DFT results

1. A-type Y2O3 (space group P-3m1), +0.75% uniaxial strain along [1-100]: HSE06+BSE refractive index at 589 nm with excitons 2.171 [measured: unstrained Y2O3 (bixbyite, Ia-3): refractive index = 1.91 (at 589 nm)]
2. B₄PAsSb₂ (space group I4̄2m, tetragonal), (001) biaxial strain, ε = -1.5%: hybrid DFT (HSE06) calculated smallest direct gap 1.434 eV
3. hexagonal FeGe (space group P6/mmm), -1.2% uniaxial strain along [1-100]: rev-vdW-DF2 net moment 0.69 μB per atom [measured: unstrained FeGe (cubic B20, P213): saturation moment per atom = 0.5 μB]
4. V3Al (space group Pm-3n): PBEsol+DMFT calculated band gap 0.00 eV [measured: band gap = 0 eV (A15, a metal, no gap)]
5. Ca₂CdCuGa₆ (space group C222, orthorhombic): DFT (r2SCAN) density 5.750 g/cm³, mean distance to the nearest neighbour 2.657 Å, lattice constant a 5.959 Å, lattice constant b 11.00 Å, lattice constant c 5.943 Å, mean distance from Cd to its 4 nearest neighbours 2.711 Å
6. Li3YP2 (space group P-3m1): DFT (r2SCAN) mean electron mass 0.33 electron masses
7. Ti3Co2Cu3 (space group P-62m): PET-OMat-S (machine-learned potential) volume 13.5 Å³ per atom
8. CdGaSbSe (space group R3m, rhombohedral): DFT (PBEsol) (remark: without LO-TO splitting) top optical phonon 221 cm⁻¹
9. LaY2In3 (space group P4/mmm): vdW-DF3-opt1 (remark: without LO-TO splitting) top optical phonon 148 cm⁻¹
10. Ti₂CSi MAX phase, (0001) biaxial strain, ε = +1.5%: DFT (r2SCAN) calculated band gap 0.00 eV
11. ZrTiZn₂Si₄ (space group P4mm, tetragonal): DFT (PBEsol) density of states within about 0.2 eV of the Fermi level 0.315 states/eV per atom, shear modulus (Hill average) 87.47 GPa, Young's modulus (Hill average) 213.8 GPa, elastic constant C11 243.4 GPa, elastic constant C12 98.24 GPa, elastic constant C13 69.11 GPa
12. HfZr₃Pd₂ (space group P4mm, tetragonal): DFT (PBEsol) elastic constant C33 162.0 GPa, elastic constant C44 69.83 GPa, Drude plasma energy (mean over directions) 4.445 eV, Drude plasma energy (in the basal plane) 4.638 eV, Drude plasma energy (along c) 4.032 eV, resistivity times mean free path, ρλ (mean over directions) 12.84 10⁻¹⁶ Ω m²
13. Rb₂GeSeTe (space group P2₁/m, monoclinic): revM06 calculated band gap 2.66 eV
14. Ba₂Cu (space group I4/mmm, tetragonal), same cell size and shape as Ba₂Ag: WC density of states within about 0.2 eV of the Fermi level 1.082 states/eV per atom, mean Fermi velocity 3.475 10⁵ m/s
15. RbKPdBr₄ (space group Pmmm, orthorhombic), [001], [100] shear strain component = +1.12%: DFT (PBEsol) (remark: without LO-TO splitting) top optical phonon 257 cm⁻¹
16. indium orthoniobate (InNbO₄) (space group Pnc2, orthorhombic), (001) biaxial strain, ε = -1.2%: DFT (PBEsol) lowest optical phonon at the zone centre (negative if imaginary) 124.0 cm⁻¹, mean electronic relative permittivity 5.303, long-wavelength refractive index (mean over directions) 2.303
17. Sc₃InAl₂N₆ (space group P3̄m1, trigonal): PET-OMAD-S (machine-learned potential) elastic constant C44 109.0 GPa, Poisson's ratio (Hill average) 0.254, longitudinal speed of sound in a polycrystal 8.676 km/s, transverse speed of sound in a polycrystal 4.985 km/s, elastic Debye temperature 754.3 K
18. MoAu₆Al (space group P4/mmm, tetragonal): PET-OMat-S (machine-learned potential) (remark: not the ground state; without LO-TO splitting) top optical phonon 164 cm⁻¹
19. BaWSe₄ (space group I4₁/amd, tetragonal), (001) in-plane biaxial strain of +2%, no out-of-plane cell relaxation: hybrid DFT (HSE06) calculated smallest direct gap 1.803 eV
20. MgZn₄SeTe₄ (space group Imm2, orthorhombic), under uniaxial strain of -2.4% in the [001] direction: M06-SX calculated band gap 2.38 eV
21. Sn₂Pb₃Si₃ (space group Cmm2, orthorhombic), (001) biaxial strain, ε = +0.5%: hybrid DFT (HSE06) density of states within about 0.2 eV of the Fermi level 0.084 states/eV per atom, energy relative to the unstrained cell 0.421 meV/atom, mean in-plane stress, positive in tension 0.397 GPa
22. SrCaPd₂Zn (space group Imm2, orthorhombic): DFT (PBEsol) volume 22.0 Å³ per atom
23. LaTi₃ (space group Cmmm, orthorhombic): DFT (PBEsol) lowest optical phonon at the zone centre (negative if imaginary) 54.11 cm⁻¹
24. Hf2GeS4Se2 (space group Cm), -1.5% uniaxial strain along [010]: r2SCAN+D3(BJ) volume 23.1 Å³ per atom